{"compound": "Hg8Cd7PdO16", "space_group": "P2_1/c", "system": "NM calculation", "method": "HSE06", "cell volume per atom [Å³/atom]": 16.5}
{"compound": "CaFeO4", "space_group": "I4_1/amd", "method": "r²SCAN", "bulk modulus B_0 [GPa]": 76}
{"compound": "Mn3In3TiSbO12", "space_group": "P2_13", "method": "r2SCAN+U", "E_f [eV atom⁻¹]": -2.11}
{"compound": "GeSe", "space_group": "Cmcm", "experimental value": "GeSe (Pnma): band gap = 1.13 eV (single crystal, room-temperature absorption)", "method": "r2SCAN+D4", "theoretical band-gap energy [eV]": 0.00}
{"compound": "AgCuInGaS4", "space_group": "I-4", "method": "r2SCAN+rVV10", "theoretical band-gap energy [eV]": 0.79}
{"compound": "Mg2TaBO6", "space_group": "Pnma", "method": "r²SCAN", "E_f [eV atom⁻¹]": -3.00}
{"compound": "Ca2Mo3O8", "space_group": "R-3m", "method": "HSE06", "theoretical band-gap energy [eV]": 2.16}
{"compound": "ordered PdGa0.25Al0.75", "space_group": "R3", "method": "r²SCAN", "theoretical band-gap energy [eV]": 0.00}
{"compound": "CeTaC2", "space_group": "Pnma", "system": "(001) surface", "method": "r²SCAN", "work function [eV]": 4.13}
{"compound": "Hf3SnO8", "space_group": "P2", "method": "r²SCAN", "high-frequency dielectric constant ε_∞": 4.32, "wavenumber of the lowest optical phonon at the Γ point [cm⁻¹]": 109, "highest Γ-point phonon frequency including LO–TO splitting [cm⁻¹]": 775}
{"compound": "Ti9Cd2Tl2Al2C5", "space_group": "P-6m2", "system": "(0001) face", "method": "r²SCAN", "remark": "on (0001), next to Cd", "dissociative adsorption barrier of gas-phase H2 (r2SCAN) [eV]": 1.24, "E_FS(H2 dissociation, adjacent fragments, r²SCAN) [eV]": 0.53, "E_TS for H2 dissociation in r2SCAN [eV]": 1.24}
{"compound": "Cs3Sc2H9", "space_group": "R-3c", "method": "r²SCAN", "bulk modulus B_0 [GPa]": 13}
{"compound": "Al2O", "space_group": "P-3m1", "system": "(01-12) face", "method": "r2SCAN+rVV10", "work function [eV]": 3.95}
{"compound": "MnPd4Cd3", "space_group": "P2_1/m", "method": "r²SCAN", "magnetic moment [μB/atom]": 0.00}
{"compound": "LaAlBr6", "space_group": "P-1", "method": "r²SCAN", "bulk modulus B_0 [GPa]": 4}
{"compound": "MnHfO3", "space_group": "R3c", "method": "r2SCAN+U", "max. atomic moment [μ_B]": 4.17, "magnetic polarization J [T]": 0.00, "energy change from FM to the most stable non-FM ordering [meV per magnetic atom]": -24}